Computed values

## tetragonal Al$_2$BaNbO$_6$ [#121]
GGA-PBEsol results
volume: 10.5 Å³/atom

## tetragonal CaO$_4$W [#88]
HSE results
volume: 13.2 Å³/atom
experiment: volume 13.02 Å³/atom (298 K, diffraction)

## hexagonal AsHfPd [#189]
LAK results
volume: 17.5 Å³/atom

## cubic IrTi$_2$ [#227], +2.4% isotropic strain within the (111) plane
PET-OMAD-S (machine-learned potential) results
volume: 16.3 Å³/atom

## triclinic AgF$_6$Ti [#2]
LDA+U results
volume: 12.4 Å³/atom
experiment: volume 14.10 Å³/atom (diffraction)

## NiCO3 [R-3c], +1% uniaxial strain along [1-100]
r²SCAN results
remark: not the ground state
volume: 8.9 Å³/atom
experiment: unstrained NiCO3 (R-3c): volume 8.98 Å³/atom (diffraction)

## C12H12I4CuN2 [P-1]
HSE06+D3(BJ) results
volume: 13.3 Å³/atom

## tetragonal V$_4$W [#87]
r²SCAN results
volume: 13.8 Å³/atom

## cubic NiRu [#221]
r²SCAN results
volume: 12.1 Å³/atom

## Co3IrNi4 [P4/mmm]
GGA-PBEsol results
volume: 11.0 Å³/atom

## hexagonal C$_2$GaGeMo$_4$ [#187], -3% strain applied along the [0001] axis
GGA-PBEsol results
volume: 13.0 Å³/atom

## CsAg2TlSe2 [P-3m1]
GGA-PBEsol results
volume: 27.8 Å³/atom